Calculated properties

## Sc3AlN4 (Pm-3m)
SevenNet-0 (machine-learned potential) results
formation energy: -1.70 eV per atom

## Sn2S3Se, isolated sheet
r2SCAN meta-GGA results
hole mass (harmonic mean over directions): 0.480 m_e

## Te-I, biaxially strained by +1% in the (0001) plane
DFT (PBE) results
remark: without LO-TO splitting
highest zone-center phonon: 131 cm⁻¹
expt.: unstrained Te (P3121): highest zone-centre phonon = 141.2 cm⁻¹ (powder, Raman)

## Sc5YN6 (C2/m)
DFT (PBEsol) results
formation energy: -2.03 eV per atom

## rock-salt NaBr (Fm-3m), biaxially strained by +2.4% in the (001) plane
r2SCAN+rVV10 results
lowest optical phonon at the zone centre (negative if imaginary): 102.1 cm⁻¹

## BaLa2MnO5 (I4/mcm)
PBE+U results
magnetic moment: 0.00 μB per atom

## Si4C3Ge (Amm2)
PBE+D3(BJ) results
formation energy: 0.17 eV per atom

## ZrTiGe2Si2 (P2), biaxially strained by +1% in the (001) plane
MACE-MPA-0 (machine-learned potential) results
energy relative to the unstrained cell: 2.318 meV/atom
mean in-plane stress, positive in tension: 2.232 GPa

## ThOs2Ge2 (I4/mmm)
r2SCAN meta-GGA results
formation energy: -0.50 eV per atom

## B2NP (P-6m2)
PBE+D3(BJ) results
hole mass (harmonic mean over directions): 0.107 m_e

## ScGaBi2O6 (R3), +1.6% uniaxial deformation along [11-20], cell otherwise fixed
CHGNet 0.3.0 (machine-learned potential) results
energy relative to the unstrained cell: 1.677 meV/atom
uniaxial stress, positive in tension: 2.483 GPa

## In2AsSb (P-4m2)
DFT-LDA results
remark: without LO-TO splitting
highest zone-center phonon: 210 cm⁻¹

## MgGeN2 (P3m1), uniaxially strained by -1.5% along [0001]
GW (G₀W₀@PBE) results
computed band gap: 1.34 eV
expt.: MgGeN2 (Pna21): band gap = 4.28 eV (film, optical transmittance)

## Pb2FeBiO6 (Fm-3m)
DFT (PBEsol) results
remark: not the ground state; doubtful: the k-mesh, or the interpolation on it, may be too coarse
magnetic moment: 0.29 μB per atom

## Hg5Zn3S4Se4 (Cm)
r2SCAN meta-GGA results
density: 6.778 g/cm³
mean distance to the nearest neighbour: 2.493 Å
lattice constant a: 27.39 Å
lattice constant b: 4.119 Å
lattice constant c: 7.165 Å
β of the conventional cell: 95.15 °

## GeO2 (R32)
DFT (PBE) results
volume: 19.4 Å³ per atom
expt.: GeO2 (P42/mnm): volume = 9.23 Å³/atom (diffraction)